Computed values

NaAgAs2O6 (C2/c) was studied in r2SCAN shifted to the HSE06 gap, where its long-wavelength index of refraction equals 1.78, its high-frequency relative permittivity equals 3.17, its real part of the complex refractive index at 589 nm equals 1.81, its Δn (long-wavelength limit) equals 0.055, its optical anisotropy Δn (589 nm) equals 0.054 and its Abbe's number equals 32. CuScOS (P2221) was studied in r2SCAN shifted to the HSE06 gap, where its long-wavelength index of refraction equals 2.30, its high-frequency relative permittivity equals 5.29, its real part of the complex refractive index at 589 nm equals 2.44, its Δn (long-wavelength limit) equals 0.073, its optical anisotropy Δn (589 nm) equals 0.063 and its E_onset (direct absorption, α = 1/μm) equals 2.86 eV. Ag2Hg7P8Br6 (C2/m) was studied in r2SCAN shifted to the HSE06 gap, where its long-wavelength index of refraction equals 2.80, its high-frequency relative permittivity equals 7.84, its real part of the complex refractive index at 589 nm equals 2.97, its Δn (long-wavelength limit) equals 0.202, its optical anisotropy Δn (589 nm) equals 0.307 and its E_onset (direct absorption, α = 1/μm) equals 1.79 eV. Measurements on Li2S2O6(H2O)2 (orthorhombic) find a refractive index of 1.5487 (at 589 nm, least principal value). Li2S2O6·2H2O (Pnma) was studied in r2SCAN+rVV10 shifted to the HSE06 gap, where its long-wavelength index of refraction equals 1.63, its high-frequency relative permittivity equals 2.66, its real part of the complex refractive index at 589 nm equals 1.65, its Δn (long-wavelength limit) equals 0.024, its optical anisotropy Δn (589 nm) equals 0.023 and its Abbe's number equals 60. Within r2SCAN+U shifted to the HSE06 gap, La2MgVO6 (P21/c) is found to have a long-wavelength index of refraction of 2.12, a high-frequency relative permittivity of 4.50, a real part of the complex refractive index at 589 nm of 2.17, a Δn (long-wavelength limit) of 0.094, an optical anisotropy Δn (589 nm) of 0.108 and an Abbe's number of 29. Na3PaS4 (Cmmm) was studied in r2SCAN shifted to the HSE06 gap, where its long-wavelength index of refraction equals 2.20, its high-frequency relative permittivity equals 4.85, its real part of the complex refractive index at 589 nm equals 2.34, its Δn (long-wavelength limit) equals 0.237, its optical anisotropy Δn (589 nm) equals 0.288 and its Abbe's number equals 10. Within r2SCAN+rVV10 shifted to the HSE06 gap, KY2CuBr8 (P-1) is found to have a long-wavelength index of refraction of 1.81, a high-frequency relative permittivity of 3.29, a real part of the complex refractive index at 589 nm of 1.85, a Δn (long-wavelength limit) of 0.066, an optical anisotropy Δn (589 nm) of 0.079 and an Abbe's number of 29. K2SrU2O7 (I4/mmm) was studied in r2SCAN+U shifted to the HSE06 gap, where its long-wavelength index of refraction equals 1.89, its high-frequency relative permittivity equals 3.56, its real part of the complex refractive index at 589 nm equals 1.92, its Δn (long-wavelength limit) equals 0.066, its optical anisotropy Δn (589 nm) equals 0.067 and its Abbe's number equals 33. Within r2SCAN shifted to the HSE06 gap, LiMgScF6 (P42nm) is found to have a long-wavelength index of refraction of 1.44, a high-frequency relative permittivity of 2.07, a real part of the complex refractive index at 589 nm of 1.44, a Δn (long-wavelength limit) of 0.027, an optical anisotropy Δn (589 nm) of 0.028 and an Abbe's number of 96. Within r2SCAN shifted to the HSE06 gap, Sr2AcPaN4 (P2/m) is found to have a long-wavelength index of refraction of 2.54, a high-frequency relative permittivity of 6.46, a real part of the complex refractive index at 589 nm of 2.86, a Δn (long-wavelength limit) of 0.185, an optical anisotropy Δn (589 nm) of 0.212 and an E_onset (direct absorption, α = 1/μm) of 1.95 eV. In experiments on MoSe2 (P63/mmc), the refractive index is 4.8 (2H, at 630 nm, Kramers-Kronig reflectivity), the electronic permittivity is 17.1 (2H, in the basal plane, infrared reflectivity) and the size of the birefringence is 1.44 (layered, uniaxial, at 1550 nm, optically negative, spectroscopic ellipsometry). 2H-MoSe2 was studied in r2SCAN+rVV10 shifted to the HSE06 gap, where its long-wavelength index of refraction equals 3.58, its high-frequency relative permittivity equals 12.8, its real part of the complex refractive index at 589 nm equals 4.31, its Δn (long-wavelength limit) equals 0.778, its optical anisotropy Δn (589 nm) equals 1.334 and its E_onset (direct absorption, α = 1/μm) equals 1.87 eV. Within r2SCAN shifted to the HSE06 gap, Mg2NF (I41/amd) is found to have a long-wavelength index of refraction of 1.82, a high-frequency relative permittivity of 3.30, a real part of the complex refractive index at 589 nm of 1.86, a Δn (long-wavelength limit) of 0.035, an optical anisotropy Δn (589 nm) of 0.043 and an Abbe's number of 27. Within r2SCAN+rVV10 shifted to the HSE06 gap, EuAl2Br8 (P2/c) is found to have a long-wavelength index of refraction of 1.73, a high-frequency relative permittivity of 2.98, a real part of the complex refractive index at 589 nm of 1.75, a Δn (long-wavelength limit) of 0.019, an optical anisotropy Δn (589 nm) of 0.021 and an Abbe's number of 41. τ-Zr(HPO4)2 was studied in r2SCAN shifted to the HSE06 gap, where its long-wavelength index of refraction equals 1.59, its high-frequency relative permittivity equals 2.52, its real part of the complex refractive index at 589 nm equals 1.60, its Δn (long-wavelength limit) equals 0.028, its optical anisotropy Δn (589 nm) equals 0.029 and its Abbe's number equals 53. CsZn2(BO3)F2 (R32) was studied in r2SCAN shifted to the HSE06 gap, where its long-wavelength index of refraction equals 1.51, its high-frequency relative permittivity equals 2.27, its real part of the complex refractive index at 589 nm equals 1.52, its Δn (long-wavelength limit) equals 0.038, its optical anisotropy Δn (589 nm) equals 0.040 and its Abbe's number equals 66. ordered Ba0.5Sr0.5ZnOTe (P3m1) was studied in r2SCAN shifted to the HSE06 gap, where its long-wavelength index of refraction equals 2.33, its high-frequency relative permittivity equals 5.42, its real part of the complex refractive index at 589 nm equals 2.48, its Δn (long-wavelength limit) equals 0.205, its optical anisotropy Δn (589 nm) equals 0.285 and its Abbe's number equals 11.